Computed values

Q: What does DFT (PBEsol) give for cubic SrTiO3 (space group Pm-3m) (remark: without LO-TO splitting)?
A: The highest optical phonon frequency at Γ is 533 1/cm.
In the lab, it shows a highest zone-centre phonon of 544 cm⁻¹ (cubic perovskite, single crystal, 300 K, infrared ellipsometry).

Q: What does DFT (PBEsol) give for CO₂-V (remark: without LO-TO splitting)?
A: The highest optical phonon frequency at Γ is 1089 1/cm.
Measurements on CO2 (alpha-CO2 (cubic), Pa-3) find a highest zone-centre phonon of 2344 cm⁻¹ (film, 65 K, infrared transmission spectroscopy).